YbNiAl2 (Cmcm): theory against experiment

Volume
- calculated, r2SCAN meta-GGA: 17.58 Å³/atom
- experiment: 17.04 Å³/atom (293 K, diffraction)